Calculated properties

Formula	Space group	Functional	Mean atomic volume [Å³ per atom]	observed
monoclinic zinc(II) hydroxide	P2_1/c	r2SCAN+rVV10	7.8	Zn(OH)2 (P212121): volume = 10.69 Å³/atom (diffraction)
K3VO4	Pnma	DFT (r2SCAN)	17.4	K3VO4 (I-42m): volume = 17.82 Å³/atom (diffraction)
orthorhombic AcOs	Cmcm	DFT (PBE)	29.3	-
LaBi2O4Br	P4/mmm	r2SCAN+D4	18.3	-